Computed values

(100) TaWMo surface (I4mm), 6.4 Å film; PBEsol; vacuum work function 4.35 eV
Si$_7$C (C2/m), neutral silicon-site vacancy (site 5 of 7), 32-atom cell, Si-rich; PBEsol; E$_{form}$ 2.12 eV
GaTeCl (Pnnm), two-dimensional (2D) nanosheet, 3 layers; PBE0@PBE; calculated smallest valence-to-conduction band gap at the same k-point 3.713 eV
Ga$_3$As$_2$P (I$\bar{4}$m2); r2SCAN+rVV10; calculated band-gap energy 1.44 eV
LaY$_2$LuO$_6$ (P3m1), substitutional hafnium impurity at the yttrium site (4-fold site), 1 in 6; PBE; a-axis lattice constant 3.689 Å; unit cell dimension c 11.91 Å; doped-site bond distance d$_{avg}$, averaged over the 4 nearest neighbours 2.141 Å; relative change in volume per atom -1.090 %
Mg6S2Se3Te (Pm); r²SCAN; electron effective mass 0.23 m_0
BaTiO$_3$ (Amm2); PBE; a-axis lattice constant 3.973 Å; lattice parameter b 5.784 Å; unit cell dimension c 5.834 Å; vs expt.: a = 3.99, b = 5.669, c = 5.682 Å (diffraction, on the paper's own axes)
Cd$_2$Hg$_3$Zn$_3$S$_8$ (P3m1); MACE-MPA-0 (machine-learned potential); elastic stiffness coefficient c$_{44}$ 15.94 GPa; ν$_H$ 0.346
alpha-Mg$_3$Sb$_2$, neutral copper interstitial defect, 30-atom cell; PBE; largest displacement of a host atom 0.429 Å
Cu2Ag3Al (P2/m); PBE (remark: doubtful: the cell and its end members may not have kept one structure); E$_{mix}$ (ref. Cu$_5$Al and Ag$_5$Al, both P2/m) 80.88 meV atom⁻¹
Zr$_3$N$_4$ (I4$_1$/amd); PBE; calculated widest gap in the density of states around E$_F$ 0.611 eV; calculated energy gap between occupied and unoccupied states 0.611 eV; vs expt.: Zr3N4 (cubic Th3P4 type, I-43d): band gap = 1.6 eV (direct; spectroscopy combined with theory, soft X-ray spectroscopy)
(111) diamond cubic Si surface, 18.9 Å film, hydrogen-capped; HSE06; ionization potential 5.12 eV
NaCrSe$_2$ (R$\bar{3}$m), substitutional magnesium impurity at the sodium site, 1 in 7; LDA (remark: doubtful: the moment doesn't fit the electron count, so bands are partly filled on this k-mesh); total spin moment m$_s$ of the cell 21.51 μ_B; highest spin moment of any atom 2.800 μ_B
TaNbRu2 (P4/mmm), (110) surface, 6.5 Å film; r²SCAN (remark: doubtful: it includes the strain energy of another functional's geometry); surface energy 2.57 J/m^2
(001) C54 TiSi$_2$ surface, 8.6 Å film; PBE; vacuum work function 3.67 eV; vs expt.: TiSi2 (Fddd): work function = 3.95 eV
TaWMo$_2$ (Cmm2); r²SCAN; atomic volume 16.2 Å3/atom
Hf3Ge2 (P4/mbm), (100) surface, 10.7 Å film; PBE; near-Fermi-level density of states (DOS, window half-width ≈ 0.2 eV) 0.794 states/eV per atom
MgCN2 (C2/m); LDA; calculated band-gap energy 3.56 eV
Rb2LiFeF6 (P-3m1), (11-20) surface, 9.1 Å film; PBEsol; net spin moment 0.50 μB/atom
(11$\bar{2}$0) MgGeO$_3$ ilmenite surface, 9.9 Å film; HSE06@PBE; calculated band-gap energy 4.36 eV; vs expt.: bulk MgGeO3 (Pbca): optical gap = 5.68 eV (polycrystal, 295 K, diffuse reflectance)
BaSrRu$_2$O$_6$ (Amm2), neutral interstitial oxygen, 30-atom cell, from the pure elements; MACE-MPA-0 (machine-learned potential); E$_{form}$ 0.75 eV
Hf$_6$Al$_2$CN (C2/m); PBEsol; volumetric mass density 11.47 g/cm3; average nearest-neighbor distance 2.364 Å; a-axis lattice constant 11.32 Å; lattice parameter b 3.307 Å; unit cell dimension c 8.899 Å; ∠(a, c) of the conventional cell 90.17 deg
(010) PdNiGe$_2$ surface (P2$_1$/m), 5.3 Å film; PBE; average nearest-neighbor distance 2.373 Å; distance between the top and bottom atomic planes of the slab 3.467 Å; shortest nearest-neighbor distance 2.308 Å
MgZr$_2$O$_5$ (Cmcm); SevenNet-0+D3(BJ) (machine-learned potential) (remark: without LO-TO splitting); top zone-centre optical mode 690 1/cm
BiSbTe3 (R3m); PBE (remark: doubtful: the gap is so narrow that the bands may be crossed or inverted); calculated band-gap energy 0.13 eV
(110) CsCl-type KI surface, 6.1 Å film; PBEsol+D3; conduction band minimum below the vacuum level 2.08 eV; vs expt.: KI (Fm-3m): electron affinity = 1.1 eV
(11$\bar{2}$0) Co$_2$Al surface (P$\bar{3}$m1), 7.9 Å film; PBEsol; near-Fermi-level density of states (DOS, window half-width ≈ 0.2 eV) 1.089 states/eV per atom; spin polarization P close to the Fermi level -53.96 %; highest spin moment of any atom 1.800 μ_B
SrCaZr$_2$Al$_8$ (Cm), neutral aluminum antisite on the zirconium site (next to 12 Al, 1 Sr and 3 Zr), 36-atom cell, from the pure elements; r2SCAN+SOC (remark: doubtful: it includes the strain energy of another functional's geometry); E$_{form}$ 2.26 eV
AlB2-type YB2 (P6/mmm), neutral O interstitial, 24-atom cell, Y-rich; r²SCAN; E$_{form}$ -2.33 eV
(010) ordered W$_{0.75}$Mo$_{0.25}$Si$_2$ surface (Cmmm), 11.8 Å film; PBE; near-Fermi-level density of states (DOS, window half-width ≈ 0.2 eV) 0.490 states/eV per atom
(11$\bar{2}$0) CoCu surface (P$\bar{6}$m2), 6.1 Å film; PW91; vacuum work function 4.15 eV
(100) RuCuAl$_4$ surface (I422), 8.9 Å film; r²SCAN; surface energy 1.77 J/m^2